First-principles data

| compound | space group | observed | method | bulk modulus K [GPa] |
|---|---|---|---|---|
| CsRbNa2Be2F8 | P3 | - | DFT (PBEsol) | 26 |
| Hf<sub>7</sub>ZrC<sub>8</sub> | P4/mmm | - | PET-OMat-S (machine-learned potential) | 232 |
| FeCo<sub>3</sub> | Fm-3m | - | MACE-MPA-0 (machine-learned potential) | 196 |
| Si<sub>3</sub>Ge | P-4m2 | - | r2SCAN meta-GGA | 91 |
| Li | Fm-3m | Li (Im-3m): bulk modulus 13.3 GPa (single crystal, from single-crystal elastic constants) | DFT (PBE) | 14 |
| PdNiZn<sub>2</sub> | Pmmm | - | DFT (PBE) | 144 |
| MgHfB<sub>4</sub> | Pmmm | - | DFT (PBEsol) | 207 |
| Ga<sub>4</sub>Te<sub>2</sub>SeS | Cm | - | MACE-MPA-0+D3(BJ) (machine-learned potential) | 31 |
| Pt5Rh3 | I4/mmm | - | DFT (PBEsol) | 291 |
| CdBi2O6 | Pmn21 | - | DFT (PBEsol) | 94 |
| In<sub>6</sub>SbAs<sub>2</sub>P<sub>3</sub> | P31m | - | r2SCAN+rVV10 | 62 |
| In<sub>2</sub>Ga<sub>3</sub>AlSb<sub>4</sub>As<sub>2</sub> | Cm | - | PET-OMat-S (machine-learned potential) | 44 |
| Ga<sub>5</sub>AsSb<sub>4</sub> | I-4 | - | DFT (PBEsol) | 52 |
| ScZnAlO4 | R3m | - | DFT (PBEsol) | 168 |
| Na2H6SeSO10 | P1 | - | DFT (PBEsol) | 25 |
| Cd<sub>2</sub>SeS | Cm | - | Stillinger-Weber (force field) | 57 |
| TaW<sub>2</sub>Mo<sub>2</sub> | Fmm2 | - | PET-OMAD-S (machine-learned potential) | 256 |
| Fe<sub>2</sub>PtPd | Pmmm | - | DFT (PBEsol) | 212 |
| Ge<sub>4</sub>Se<sub>3</sub>S | R3m | - | rev-vdW-DF2 | 40 |
| NiZnAl<sub>2</sub> | P2<sub>1</sub>/m | - | MACE-MPA-0 (machine-learned potential) | 96 |
| Ba4Se3S | Pm-3m | - | PBEsol+D3 | 43 |
| Ru<sub>2</sub>CoAl<sub>3</sub> | Cmmm | - | DFT (PBEsol) | 208 |
| TaNbN<sub>2</sub> | P-6m2 | - | DFT (PBEsol) | 354 |
| CdHgSTe | Pmm2 | - | MACE-MPA-0 (machine-learned potential) | 39 |
| Zr<sub>4</sub>CoAu | I422 | - | MACE-MPA-0 (machine-learned potential) | 127 |
| Mg<sub>3</sub>ZnSn<sub>2</sub>O<sub>8</sub> | R-3m | - | rigid-ion Morse (force field) | 151 |
| beta-HgS | - | HgS (cinnabar, P3121): bulk modulus 19.4 GPa (diamond-anvil powder XRD) | PET-OMat-S+D3(BJ) (machine-learned potential) | 56 |
| Sn2Ge2SeTe3 | Cm | - | DFT (PBE) | 30 |
| Mg<sub>3</sub>ZnO<sub>4</sub> | P-43m | - | rigid-ion Morse (force field) | 128 |
| HfZrTi<sub>2</sub>Si<sub>4</sub> | Pm | - | PET-OMat-S (machine-learned potential) | 145 |
| K<sub>4</sub>AgAuAs<sub>2</sub> | C2/m | - | PET-OMAD-S+D3(BJ) (machine-learned potential) | 27 |
| Cd<sub>3</sub>Zn<sub>3</sub>S<sub>4</sub>Se<sub>2</sub> | P3m1 | - | SevenNet-0 (machine-learned potential) | 56 |